alpha-hafnium tungstate
functional: r²SCAN+U
volume: 18 Å³/atom

GdN3W (Pna21, orthorhombic)
functional: DFT-r2SCAN
volume: 12 Å³/atom

C4TaTi2V (P63/mmc, hexagonal)
functional: DFT-PBEsol
volume: 10 Å³/atom

Mo3Si2 (P4/mbm, tetragonal)
functional: DFT-r2SCAN
volume: 14 Å³/atom

Cs2PtSe12Te4 (P-4b2, tetragonal)
functional: r²SCAN+rVV10
volume: 32 Å³/atom

AlGaRu (I4mm, tetragonal)
functional: DFT-r2SCAN
volume: 14 Å³/atom

mercury titanate (HgTiO3) (R-3c, rhombohedral)
functional: r²SCAN+rVV10
volume: 11 Å³/atom

GeHgS (Pmn21, orthorhombic)
functional: r²SCAN+rVV10
volume: 24 Å³/atom

Cu3Zn2Ga (P2/c)
functional: DFT-r2SCAN
volume: 13 Å³/atom

LiYSnBi (P4/nmm)
functional: DFT-r2SCAN
volume: 25 Å³/atom

Rb24Se37Th12 (P1, triclinic)
functional: r²SCAN+rVV10
volume: 34 Å³/atom

Bi2PbPo4 (R-3m, rhombohedral)
functional: HSE06+D3
volume: 34 Å³/atom

TlAgTe2 (I-42d)
functional: r²SCAN+rVV10
volume: 35 Å³/atom
lab value: TlAgTe2 (I-4m2): volume = 29.23 Å³/atom (diffraction)

MnS2Zn (P-4m2, tetragonal)
functional: DFT-HSE06
volume: 21 Å³/atom

AsRhSe (Pmn21, orthorhombic)
functional: r²SCAN+rVV10
volume: 18 Å³/atom

ClMoS (F-43m, cubic)
functional: r²SCAN+rVV10
volume: 19 Å³/atom

MgSe4Zn3 (I-42m, tetragonal)
functional: r²SCAN+rVV10
volume: 23 Å³/atom

GaSiSe (R-3m)
functional: r²SCAN+D4
volume: 23 Å³/atom

Ga2TaNb3O12 (Cm)
functional: DFT-r2SCAN
volume: 11 Å³/atom

Al7N8Sc (Cm, monoclinic)
functional: DFT-r2SCAN
volume: 11 Å³/atom

In5KTe6 (P-3m1, trigonal)
functional: r²SCAN+rVV10
volume: 31 Å³/atom

WBe2 (P63/mmc)
functional: DFT-r2SCAN
volume: 10 Å³/atom

α-MgH2 (P42/mnm)
functional: DFT-HSE06
volume: 10 Å³/atom
lab value: volume = 10.27 Å³/atom (diffraction)

In2La6Ni (Fm-3m, cubic)
functional: DFT-r2SCAN
volume: 32 Å³/atom

CoHf2MgNi2Sb3 (Cm, monoclinic)
functional: DFT-r2SCAN
volume: 18 Å³/atom

AgS2Sc (R-3m, rhombohedral)
functional: DFT-HSE06
volume: 20 Å³/atom

Mn2O6Ti (P1, triclinic)
functional: DFT-r2SCAN
volume: 10 Å³/atom

ThSeS (F-43m)
functional: HSE06+D3
volume: 25 Å³/atom

Cu3KS2 (P-3m1, trigonal)
functional: r²SCAN+rVV10
volume: 22 Å³/atom
lab value: Cu3KS2 (C2/m): volume = 18.23 Å³/atom (diffraction)

F7RbSc2 (Cmmm, orthorhombic)
functional: DFT-r2SCAN
volume: 14 Å³/atom

nickel dichromate (NiCr2O7) (Cmcm, orthorhombic)
functional: r²SCAN+U
volume: 16 Å³/atom

AsGeInS (P3m1, trigonal)
functional: r²SCAN+rVV10
volume: 25 Å³/atom